According to HSE06 hybrid DFT, Sr3CoBi2O9 (P-3m1) has a calculated band gap of 0.0 eV.

According to HSE06 hybrid DFT, YSb (P4/mmm) (remark: doubtful: it relaxed to a cell whose proportions differ from the given one's by over 8%) has a calculated band gap of 0.0 eV.

According to HSE06 hybrid DFT, Cd3S3SeZn (Amm2) has an electron effective mass of 0.16 m₀.

At the GGA-PBEsol level, Ag2CdGa2S8Zn3 (P1) shows a calculated direct band gap of 1.416 eV.

At the HSE06 hybrid DFT level, Ca3Pt2Sr2 (C2/m) shows a K0 of 27 GPa.

According to vdW-DF, BrHILu (P-3m1) (ordered P-3m1 structure with 25% unlike-atom pairs) (remark: doubtful: it includes the strain energy of another functional's geometry) has a formation energy of -1.5 eV per atom.

According to r2SCAN meta-GGA, Al2PAs (R3m) (-0.8% biaxial strain in the (10-10) plane) has an E(ε) − E(0) of 1.560 meV atom⁻¹ and a direction-averaged in-plane stress σip (positive for tension) of -1.418 GPa.

According to PET-OMAD-S+D3(BJ) (machine-learned potential), ordered GaSb0.5P0.5 (Pmc2_1) has a Debye temperature from elastic wave velocities of 302.7 K.

According to MVS, AlGaGe2Mn2 (Imma) ((110)-layered antiferromagnetic order) has an electronic DOS in a window of about ±0.4 eV centered on the Fermi energy of 0.447 states/eV per atom and a maximum local spin moment of 3.104 Bohr magnetons.

According to DD-PBE0, anatase-type O2Sn has a calculated band gap of 3.9 eV. In the lab, O2Sn (P42/mnm) shows a band gap of 3.6 eV (300 K, optical).

At the r2SCAN meta-GGA level, L12 AlFe3 shows a formation energy of -0.2 eV per atom. Experiment gives AlFe3 (Fm-3m) a formation enthalpy of -78 kJ/mol (assessed experimental data).

According to r2SCAN meta-GGA, AlGaO2Sc6 (Fmmm) (-0.5% uniaxial deformation along [010]) has a calculated band gap of 0.0 eV.

According to r2SCAN meta-GGA, Ca2FO6V2 (P1) has a magnetization M of 0.0 μ_B/atom.

According to HSE06 hybrid DFT, Au3Ti (Pm-3m) has an atomic volume of 18 Å³/atom.

At the r²SCAN+rVV10 level, HfSnSeTe3 (Pm) shows a mass per unit volume of 6.730 g/cm3, a nearest-neighbor distance averaged over all atoms of 2.789 angstrom, a lattice parameter along the a axis of 6.698 angstrom, a b-axis length of 3.892 angstrom, a c-axis length of 7.184 angstrom and a conventional unit-cell parameter β of 90.66 degrees.

At the PET-OMAD-S (machine-learned potential) level, AgNaS4SnZn (I-4) ((100) in-plane biaxial strain of +2%) shows an E(ε) − E(0) of 2.312 meV atom⁻¹ and a direction-averaged in-plane stress σip (positive for tension) of 0.749 GPa.

At the r2SCAN meta-GGA level, AgAlCd2Se4 (P1) (ordered P1 structure with 50% unlike-atom pairs) shows an energy difference ΔE with respect to the Cm ordered configuration of -0.279 meV atom⁻¹.

At the HSE06 hybrid DFT level, Al5Ga2P7 (R3m) (-2% uniaxial deformation along [11-20]) shows a calculated direct band gap of 3.009 eV, an E(ε) − E(0) of 3.859 meV atom⁻¹ and a uniaxial stress (tension positive) of -2.818 GPa.

According to GGA-PBEsol, La4SSbSe2 (Fmmm) has a formation energy of -1.9 eV per atom.

According to r2SCAN meta-GGA, Cu3In4Sn (P4mm) has a lattice parameter along the a axis of 3.178 angstrom, a c-axis length of 15.59 angstrom, a mass per unit volume of 8.110 g/cm3 and a nearest-neighbor distance averaged over all atoms of 2.854 angstrom.

According to WC, GaAlPAs (P3m1) (+1.5% biaxial strain in the (0001) plane) has a harmonic mean of the directional hole effective masses of 0.195 m₀, an E(ε) − E(0) of 5.295 meV atom⁻¹ and a direction-averaged in-plane stress σip (positive for tension) of 2.523 GPa.

According to DFT-LDA, Ir3RuSe8 (R-3) (remark: doubtful: it includes the strain energy of another functional's geometry) has a formation energy of -0.3 eV per atom.

According to PET-OMat-S (machine-learned potential), Ag2Al2STe3 (P1) has an atomic volume of 29 Å³/atom.

According to r2SCAN meta-GGA, Al3O2Sc9 (P-3m1) has a lattice parameter along the a axis of 6.229 angstrom, a c-axis length of 7.643 angstrom, a mass per unit volume of 3.346 g/cm3, a nearest-neighbor distance averaged over all atoms of 2.397 angstrom, a smallest first-neighbour distance of oxygen of 2.181 angstrom and a maximum first-shell O–neighbour separation r_max of 2.218 angstrom.